Calculated properties

MACE-MPA-0 (machine-learned potential) gives CCrN₄Zr₄ (space group Imm2) a volume of 11.7 Å³/atom. PET-OMAD-S (machine-learned potential) gives Cu2InGaS4 (space group I-42m) (at 4.5 GPa) a volume of 18.5 Å³/atom. DFT (PBEsol) predicts that CGaRh₃ (space group Pm3̄m) has a volume of 12.7 Å³/atom. r2SCAN meta-GGA predicts that AlGaK₂S₄ (space group C2) has a volume of 30.5 Å³/atom. DFT-LDA gives CoNi3 (space group P-6m2) (+1% biaxial strain in the (0001) plane) a volume of 10.2 Å³/atom. PET-OMat-S (machine-learned potential) gives Ti3Nb3Pb2 (space group R32) a volume of 19.1 Å³/atom. DFT (PBEsol) predicts that CdNi₄Y (space group F4̄3m) (+1% biaxial strain in the (001) plane) has a volume of 14.0 Å³/atom. revTPSS predicts that MoNiTi₂ (space group P4/mmm) has a volume of 14.4 Å³/atom. r²SCAN+D3(BJ)+SOC predicts that Ba₂Nb₅O₉ (space group P4/mmm) (+0.75% biaxial strain in the (100) plane) has a volume of 13.4 Å³/atom. Measurements on unstrained Ba2Nb5O9 (P4/mmm) find a volume of 13.29 Å³/atom (diffraction). DFT (PBEsol) predicts that AgCo₆Cu (space group Pmm2) (at 7.5 GPa) has a volume of 11.0 Å³/atom. rev-vdW-DF2 gives InB3N3P (space group Imm2) a volume of 13.4 Å³/atom. SevenNet-l3i5 (machine-learned potential) gives Nb₃Pt₈V (space group Immm) a volume of 16.3 Å³/atom. DFT (PBEsol) predicts that SC16 gallium arsenide (space group Pa3̄) (+1% uniaxial strain along [110]) has a volume of 20.9 Å³/atom. Experiment gives unstrained GaAs (F-43m) a volume of 22.59 Å³/atom (diffraction). DFT-LDA gives TaRuCoGa (space group F-43m) a volume of 13.3 Å³/atom. rVV10 gives C₆H₁₄N₂Te₁₀ (space group P1̄) (-2.4% uniaxial strain along [100]) a volume of 17.7 Å³/atom. PET-MAD-S 1.6 (machine-learned potential) predicts that Ba₂In₇Sn (space group P4̄m2) (-1.5% uniaxial strain along [110]) has a volume of 30.3 Å³/atom. HSE03 predicts that Po (space group R-3m) has a volume of 36.4 Å³/atom. In experiments on Po (R-3m), the volume is 36.61 Å³/atom (diffraction). DFT (PBEsol) gives CaTiIrAl (space group F-43m) a volume of 16.5 Å³/atom. DFT (PBEsol) gives MgMo₂N₄Zn (space group P3̄m1) (-2.4% uniaxial strain along [0001]) a volume of 9.6 Å³/atom. MACE-MPA-0 (machine-learned potential) predicts that LaCrCl2F4 (space group I4/mmm) (+2% biaxial strain in the (001) plane) has a volume of 24.8 Å³/atom. DFT (PBEsol) predicts that AgCu₃Pb₂Te₆ (space group P1) has a volume of 30.0 Å³/atom. r²SCAN+D3(BJ) gives Hf₂OZr (space group Cc) (+1% biaxial strain in the (001) plane) a volume of 17.4 Å³/atom. DFT (PBEsol) predicts that dizirconium silicide (space group I4/mcm) (+2.4% uniaxial strain along [110]) has a volume of 19.1 Å³/atom. Experiment gives unstrained Zr2Si (I4/mcm) a volume of 19.29 Å³/atom (diffraction). DFT (PBEsol) gives AlAu₅P (space group P4/mmm) a volume of 17.1 Å³/atom. EAM (force field) predicts that Al₂Cu₃Ti (space group P6₃/mmc) (remark: doubtful: it relaxed to a cell whose proportions differ from the given one's by over 8%) has a volume of 14.7 Å³/atom. HSE06+D3 gives C₁₀H₁₅N₃O₈ (space group P1) a volume of 8.5 Å³/atom. When it is measured, the volume is 8.78 Å³/atom (291 K, diffraction). DFT (PBEsol) predicts that HgPb₄Te₅ (space group I4/mmm) (+1% biaxial strain in the (001) plane) has a volume of 32.8 Å³/atom. DFT (PBEsol) predicts that F₆Li₂Te (space group P3̄1c) has a volume of 12.1 Å³/atom. HSE06 hybrid DFT predicts that stannite copper zinc silicon sulfide (space group I4̄2m) (+1.6% biaxial strain in the (110) plane) (remark: doubtful: the cell isn't fully relaxed) has a volume of 18.6 Å³/atom. Experiment gives unstrained Cu2ZnSiS4 (Pmn21) a volume of 18.26 Å³/atom (296 K, diffraction). DFT (PBEsol) predicts that CrTe₄Ti₂ (space group C2/m) (spins parallel) has a volume of 22.6 Å³/atom. optB88-vdW gives N₂TaW (space group P6̄m2) (-3.6% biaxial strain in the (0001) plane) a volume of 10.2 Å³/atom. rVV10 predicts that tetragonal CHN (space group I4mm) (at 4 GPa) has a volume of 10.0 Å³/atom.